Calculated properties

When Cs2H2Te (C2/c) is calculated with r²SCAN+rVV10, the electron effective mass is 0.56 electron masses. When Bi<sub>2</sub>S<sub>3</sub> (bismuth sulfide) (Pccn, orthorhombic) (biaxially strained by +2.4% in the (001) plane, cell otherwise fixed) is calculated with GGA-PBEsol (remark: doubtful), the electron effective mass is 0.31 electron masses. Experimentally, Bi2S3 (Pnma) has an electron mass of 0.76 m_e (polycrystal, 3.4e+19 carriers per cm³, 295 K). We ran LAK on LiLuNiGe (F-43m) and found that its electron effective mass is 0.49 electron masses. When Li<sub>2</sub>CsICl<sub>2</sub> (I-42m, tetragonal) is calculated with AM05, the electron effective mass is 0.40 electron masses. When wurtzite cadmium sulfide (P6<sub>3</sub>mc, hexagonal) ((10-10) in-plane biaxial strain of -1%) is calculated with GGA-PBEsol, the electron effective mass is 0.12 electron masses. In experiments on unstrained CdS (wurtzite, P63mc), the electron mass is 0.21 m_e (300 K). We ran DFT-LDA on AgGaO2 (Pna21) (remark: doubtful: the gap is so narrow that the bands may be inverted) and found that its electron effective mass is 0.22 electron masses. When CdCr<sub>2</sub>GeO<sub>6</sub> (R3, rhombohedral) is calculated with mTASK, the electron effective mass is 1.15 electron masses. When C<sub>2</sub>Cl<sub>4</sub>N<sub>3</sub>P (Cmcm, orthorhombic) (at 0.5 gigapascals) is calculated with r²SCAN+rVV10, the electron effective mass is 3.62 electron masses. When Lu<sub>2</sub>CN<sub>2</sub>O<sub>2</sub> (P6<sub>3</sub>/mmc, hexagonal) (using the In<sub>2</sub>CN<sub>2</sub>O<sub>2</sub> cell parameters) is calculated with HSE06 hybrid DFT, the electron effective mass is 0.65 electron masses. When Li<sub>3</sub>PSe<sub>4</sub> (lithium tetraselenophosphate) (Pmn2<sub>1</sub>, orthorhombic) ((010) in-plane biaxial strain of -2.4%) is calculated with rMS-RPBEl (remark: doubtful), the electron effective mass is 0.68 electron masses. When δ-vanadyl phosphate (uniaxial strain ∥ [001]: +1%) is calculated with WC, the electron effective mass is 2.64 electron masses. When SeO<sub>3</sub> (selenium trioxide) (Cmcm, orthorhombic) (at 2 gigapascals) is calculated with OFR2, the electron effective mass is 0.61 electron masses. We ran r²SCAN+rVV10 on Ga3N2P (R32) (on the lattice of Ga3N2As) and found that its electron effective mass is 0.26 electron masses. We ran r2SCAN meta-GGA on R-niobium pentoxide (C2/m, monoclinic) (uniaxial strain ∥ [001]: +2.4%) and found that its electron effective mass is 0.78 electron masses. Measurements on Nb2O5 (α) find an electron mass of 4 m_e (oxygen-deficient, n-type, Seebeck effect). We ran DFT-LDA on CdI2-type nickel dioxide (strained +3.38% in shear between [11-20] and [1-100]) (remark: doubtful) and found that its electron effective mass is 0.64 electron masses. We ran SG4 on AgMgPS<sub>2</sub>O<sub>2</sub> (C2, monoclinic) and found that its electron effective mass is 0.36 electron masses. When Rb2PdBrCl2I (Amm2) is calculated with HSE06 hybrid DFT, the electron effective mass is 0.78 electron masses. We ran optB88-vdW on Ag2HgBr2I2 (P1) and found that its electron effective mass is 0.23 electron masses. We ran LAK on In<sub>3</sub>Y<sub>4</sub>BN<sub>8</sub> (P3m1, trigonal) (at 10 gigapascals) and found that its electron effective mass is 0.18 electron masses. We ran WC on Ag<sub>3</sub>TlZrS<sub>4</sub> (P-43m, cubic) (using the Ag<sub>3</sub>TlTiS<sub>4</sub> cell parameters) (remark: doubtful) and found that its electron effective mass is 0.60 electron masses. When Ga<sub>5</sub>Al<sub>3</sub>Te<sub>3</sub>Se<sub>5</sub> (P3m1, trigonal) (at 2 gigapascals) is calculated with rev-vdW-DF2, the electron effective mass is 0.36 electron masses. We ran r²SCAN+D3(BJ) on W<sub>3</sub>S<sub>2</sub>Se<sub>2</sub>Te<sub>2</sub> (P3m1, trigonal) (at 1 gigapascals) and found that its electron effective mass is 0.59 electron masses. When ScAl<sub>3</sub>S<sub>4</sub>F<sub>4</sub> (P3m1, trigonal) is calculated with DFT-LDA, the electron effective mass is 0.98 electron masses. When Au2SiSe3 (Cmc21) is calculated with GGA-PBEsol, the electron effective mass is 0.31 electron masses. When Cs2InCrCl6 (Fm-3m) is calculated with GGA-PBEsol (remark: not the ground state), the electron effective mass is 0.52 electron masses. We ran HSE06+D3 on AsS<sub>2</sub> (C2/m, monoclinic) (uniaxial strain ∥ [010]: +2%) and found that its electron effective mass is 0.55 electron masses. When Al<sub>7</sub>As<sub>3</sub>Sb<sub>4</sub> (R3, rhombohedral) is calculated with GGA-PBEsol, the electron effective mass is 0.33 electron masses. When MgIn<sub>2</sub>Se<sub>2</sub>Te<sub>2</sub> (C2, monoclinic) is calculated with HSE06 hybrid DFT, the electron effective mass is 0.18 electron masses. When SbInF<sub>6</sub> (R-3, rhombohedral) ((0001) in-plane biaxial strain of -0.75%) is calculated with GGA-PBEsol (remark: doubtful), the electron effective mass is 0.65 electron masses. When lithium aluminum selenide (LiAlSe₂) (I-42d) (uniaxial strain ∥ [100]: -2.4%) is calculated with SCAN, the electron effective mass is 0.39 electron masses. When CSe<sub>2</sub> (carbon diselenide) (Pa-3, cubic) is calculated with rVV10, the electron effective mass is 1.66 electron masses. When SrPtF<sub>6</sub> (Fm-3m, cubic) is calculated with GLLB-SC (remark: doubtful), the electron effective mass is 2.12 electron masses.